Ru2HfSi2 (I4/mmm); r2SCAN; density of states within about 0.2 eV of the Fermi level 0.303 states/eV per atom; Drude plasma energy (mean over directions) 5.239 eV; Drude plasma energy (in the basal plane) 4.623 eV; Drude plasma energy (along c) 6.293 eV; resistivity times mean free path, ρλ (mean over directions) 13.58 10⁻¹⁶ Ω m²; resistivity times mean free path, ρλ (in the basal plane) 16.44 10⁻¹⁶ Ω m²
WMoO6 (R3m), at 4 GPa; revPBE0 (remark: without LO-TO splitting); highest zone-center phonon frequency 1110 cm-1
ordered Hf0.5Ti0.5Pd2Al (P-6m2); PET-OMat-S (machine-learned potential) (remark: without LO-TO splitting); highest zone-center phonon frequency 320 cm-1
Pb2SSe (R-3m); HSE06; computed smallest direct gap 0.846 eV; vs observed: PbS0.5Se0.5 (alloy, Fm-3m): band gap = 0.33 eV (300 K)
Nb4B2SnSe (P-6m2); MACE-MPA-0 (machine-learned potential); volume 15.7 Å³/atom
TiHfGe (Ima2); PBEsol; bulk modulus 140 GPa
GaLa2Si3 (Pmm2); PBEsol; density of states within about 0.2 eV of the Fermi level 0.607 states/eV per atom; shear modulus (Hill average) 41.48 GPa; Young's modulus (Hill average) 106.9 GPa; Drude plasma energy (mean over directions) 4.621 eV; resistivity times mean free path, ρλ (mean over directions) 13.44 10⁻¹⁶ Ω m²; Poisson's ratio (Hill average) 0.288
Cu2InYO4 (P2/m); r2SCAN; highest zone-centre vibration of the computed cell 671.2 cm⁻¹; energy of mixing from YCuO2 and InCuO2 in the R-3m structure 27.02 meV/atom